DFT results

compound; symmetry; theory; result; experiment
Na2Ga2SnS6; Fdd2, No. 43; r2SCAN+rVV10; calculated least direct gap 2.80 eV; band gap 2.29 eV (α, orthorhombic)
CsAlSeI2; Pnma; DFT-PBE; calculated least direct gap 3.13 eV; -
CaMg3Te4; P-43m, No. 215; hybrid DFT (HSE06); calculated least direct gap 3.19 eV; -
ordered PbMg0.5Cd0.5O3; R3, No. 146; hybrid DFT (HSE06); calculated least direct gap 1.79 eV; -
AgFe3Se5; P1; hybrid DFT (HSE06); calculated least direct gap 1.59 eV; -
Cs2PtH4; I4/mmm; hybrid DFT (HSE06); calculated least direct gap 3.73 eV; -
rhombohedral BiI3; -; r2SCAN+D4; calculated least direct gap 2.79 eV; smallest direct gap 1.96 eV (single crystal, spectroscopic ellipsometry)
Mn2ZrSe4; Cmmm; r2SCAN+rVV10; calculated least direct gap 0.99 eV; -
LiBa4AsSe3; P6_3/mmc, No. 194; hybrid DFT (HSE06); calculated least direct gap 2.20 eV; -
PbSiF6; R-3m, No. 166; hybrid DFT (HSE06); calculated least direct gap 7.96 eV; -
PbSc2S4; Pnma, No. 62; HSEsol; "calculated least direct gap 2.45 eV; calculated band gap with spin-orbit coupling 2.10 eV; density 4.81 g/cm³; energy above competing phases -9 meV/atom"; PbSc2S4 (orthorhombic): density 4.711 g/cm³ (X-ray density)
chalcopyrite BeSiAs2; I-42d, No. 122; hybrid DFT (HSE06); calculated least direct gap 1.64 eV; -
AgInF4; P21/c; hybrid DFT (HSE06); calculated least direct gap 2.66 eV; -
RbNiF4; Pmma, No. 51; r2SCAN+U; calculated least direct gap 1.87 eV; -
PdBr2; Pnnm; hybrid DFT (HSE06); calculated least direct gap 2.22 eV; -
KCu3Te2; C2/m, No. 12; hybrid DFT (HSE06); calculated least direct gap 1.44 eV; -